First-principles data

orthorhombic hafnium oxide HfO2 in Pbca, no. 61 / PBEsol / E_form: -3.63 eV/atom; vs experimental value: HfO2 (P21/c): formation enthalpy = -1145 kJ/mol (298 K, Barin thermochemical tables)
monoclinic Ge4SSe2Te in P2/m, no. 10, at 4.5 GPa / PBEsol / cell volume per atom: 20.6 Å3/atom